Ge3N4 (P-43m) / r2SCAN, Reuss's bound at 300 K / Reuss bulk modulus at 300 K by r2SCAN: 169.7 GPa; vs observed: Ge3N4 (γ, Fd-3m): bulk modulus 296 GPa
N3 Na1 (Pnnm, orthorhombic) / r2SCAN, Reuss's bound at 300 K / Reuss bulk modulus at 300 K by r2SCAN: 22.6 GPa; vs observed: N3 Na1 (C2/m): bulk modulus 17.56 GPa (equation of state)